According to DFT (r2SCAN), ScB3H12 (Fm-3c) has an enthalpy of formation of -0.27 eV/atom. At the DFT (r2SCAN) level, InZn2AgSr (Imm2) shows a Fermi-level DOS projected onto Sr 4d orbitals (per eV per Sr atom) of 0.77, a Fermi-level DOS projected onto Ag 4d orbitals (per eV per Ag atom) of 0.050, a Fermi-level DOS projected onto Zn 3d orbitals (per eV per Zn atom) of 0.008, a Fermi-level DOS projected onto In 5s orbitals (per eV per In atom) of 0.052 and a Fermi-level DOS projected onto In 5p orbitals (per eV per In atom) of 0.69. According to r²SCAN+rVV10, BiLiFr2I6 (Fm-3m) has an average volume per atom of 43.1 A^3/atom. At the DFT (r2SCAN) level, RhCaSr2O6 (P21/c) shows a mean Sr Bader volume of 16.5 Å3, a mean Ca Bader volume of 10.9 Å3, a mean Rh Bader volume of 9.5 Å3 and a mean O Bader volume of 13.9 Å3. At the hybrid DFT (HSE06) level, NiSrOS (P4/nmm) shows a computed smallest direct gap of 2.74 eV. At the DFT (r2SCAN) level, CaNaPO4 (Cmcm) shows a density of states effective mass for electrons of 0.50 m_0, an effective density of states for electrons at room temperature of 9e+18 cm⁻³, a spacing of the two lowest CBs of 1.16 eV, an effective hole mass of 4.7 m_0, a hole DOS effective mass of 6.9 m_0 and a valence-band effective DOS at room temperature of 4.5e+20 cm⁻³. According to DFT (r2SCAN), 6R-CaSi2 has an average volume per atom of 21.9 A^3/atom. As measured, CaSi2 (P-3m1) has a volume of 22.25 Å³/atom (diffraction). At the DFT (r2SCAN) level, Li2Sr2Ge3 (Cmcm) shows an average volume per atom of 23.4 A^3/atom.